DFT results

KLaSn₂O₆ (I-42m) by r²SCAN+rVV10 (remark: doubtful: it includes the strain energy of another functional's geometry) → heat of formation -2.46 eV atom⁻¹
MgIn₂Se₂S₂ (C2) by HSE06 → heat of formation -0.90 eV atom⁻¹
Sn2TiSSe5 (P3m1) by r²SCAN+rVV10 → heat of formation -0.74 eV atom⁻¹
CeMgPO (R-3m) by PBEsol → heat of formation -1.95 eV atom⁻¹
Ti2MoCoIr2Si3 (Amm2) by LDA (remark: doubtful: it includes the strain energy of another functional's geometry) → heat of formation -0.81 eV atom⁻¹
CoInAlSe₄ (I-4) by r2SCAN → heat of formation -0.72 eV atom⁻¹
SrCaPb2Te4 (Imma), Imma order with 46% unlike pairs by r2SCAN → heat of formation -1.22 eV atom⁻¹
ReW₃S₇Te (P3m1) by r²SCAN+D3(BJ) → heat of formation -0.71 eV atom⁻¹
Fr₃KBrCl₃ (Amm2) by HSE06 → heat of formation -1.96 eV atom⁻¹
Sr₃Zn₆Al₃SiGe₂ (C2) by PBEsol → heat of formation -0.36 eV atom⁻¹
MoRh₂Ga (I4/mmm) by r2SCAN → heat of formation -0.34 eV atom⁻¹
IrNi5CuAu (Immm) by r2SCAN (remark: doubtful: it includes the strain energy of another functional's geometry) → heat of formation 0.10 eV atom⁻¹
ZrTe₂ (R-3m) by rev-vdW-DF2 → heat of formation -0.88 eV atom⁻¹; vs expt.: ZrTe2 (P-3m1): formation enthalpy = -294.1 kJ/mol (powder, 298.15 K, fluorine combustion calorimetry)
ScCsMo₂O₈ (P-3m1) by HSE06 → heat of formation -2.50 eV atom⁻¹
ordered Hf₀.₂₅Ti₀.₂₅Zr₀.₅S₂ (C2) by r²SCAN+D3(BJ) → heat of formation -1.79 eV atom⁻¹
BSe (R-3m) by r²SCAN+rVV10 → heat of formation -0.22 eV atom⁻¹
ordered Hf₁.₅Ti₀.₅Au₃ (Amm2) by r2SCAN → heat of formation -0.54 eV atom⁻¹
Ti₂In₃ (P4/m) by r2SCAN → heat of formation -0.21 eV atom⁻¹
ZrMg₂Ga (I4/mmm) by OFR2 → heat of formation -0.11 eV atom⁻¹
InSnSb (F-43m) by r2SCAN → heat of formation 0.23 eV atom⁻¹
NbCu₂Al (P6₃/mmc) by LAK (remark: doubtful: it includes the strain energy of another functional's geometry) → heat of formation -0.07 eV atom⁻¹
In₃GaAl₂As₆ (C222) by AM05 (remark: doubtful: it includes the strain energy of another functional's geometry) → heat of formation -0.30 eV atom⁻¹
TiTaRu₂Al₄ (P4mm) by LAK (remark: doubtful: it includes the strain energy of another functional's geometry) → heat of formation -0.39 eV atom⁻¹
LiCe₂RuO₆ (C2/m) by r2SCAN (remark: doubtful: it includes the strain energy of another functional's geometry) → heat of formation -2.76 eV atom⁻¹
LaCoIn₆ (P4/mmm) by rev-vdW-DF2 → heat of formation -0.16 eV atom⁻¹
ordered MgPbP₁.₅As₀.₅ (C2) by PBEsol → heat of formation -0.08 eV atom⁻¹
Li3CuBr6 (R3) by PBEsol → heat of formation -1.07 eV atom⁻¹
Co₅NiSi₆ (C2/m) by BEEF-vdW (remark: doubtful: it includes the strain energy of another functional's geometry) → heat of formation -0.35 eV atom⁻¹
Nb7Co (Pm-3) by HSE06 (remark: doubtful: it includes the strain energy of another functional's geometry) → heat of formation 0.13 eV atom⁻¹
Al₄N₃As (Cm) by PBEsol → heat of formation -0.88 eV atom⁻¹
Ag₂ZnSnS₃Te (Cm) by SG4 → heat of formation -0.26 eV atom⁻¹
NaHf₂N₃ (P-3m1) by HSE06 → heat of formation -1.61 eV atom⁻¹